Computed values

alpha-Li2O was studied in r²SCANh, where its isotropic shear modulus equals 77.7 GPa, its isotropic Young's modulus equals 181 GPa, its isotropic Poisson's ratio equals 0.164, its elastic constant C11 equals 223 GPa, its elastic constant C12 equals 22.7 GPa and its elastic constant C13 equals 22.7 GPa. Measurements on it find a Young's modulus of 140 GPa (ceramic), a C11 of 202 GPa (300 K, inelastic neutron scattering) and a C12 of 25 GPa.
rock salt NaBr was studied in MS2, where its lattice constant a equals 5.919 Å. In the lab, it shows a = 5.96 Å (cubic, single crystal).
Within r²SCAN0, zinc-blende AlP (F-43m) (on the r2SCAN structure) is found to have a calculated least direct gap of 5.21 eV. Experiment gives it a smallest direct gap of 3.62 eV (zincblende, 300 K, excitonic gap, photoluminescence).
Within r²SCAN+rVV10, trigonal Bi2Mg3 is found to have a volume of 27.6 Å³ per atom.
cubic Ce-Sn compound CeSn3 (Pm-3m) was studied in vdW-DF2, where its formation energy equals -0.38 eV per atom. As measured, CeSn3 (Pm-3m) has a formation enthalpy of -49.08 kcal/mol (AuCu3 type, 298 K, DTA).
alpha-BeCl2 was studied in PBE+D3, where its calculated band gap equals 6.52 eV.
Within DFT-PBEsol, orthorhombic Cs2CdSn3Se8 (cesium cadmium tin selenide) (P212121) is found to have a volume of 33.1 Å³ per atom. As measured, it has a volume of 33.44 Å³/atom (293 K, diffraction).
Within HSEsol, AlB2-type TaB2 (P6/mmm) is found to have an elastic constant C33 of 517 GPa, an elastic constant C44 of 243 GPa and an elastic constant C66 of 261 GPa.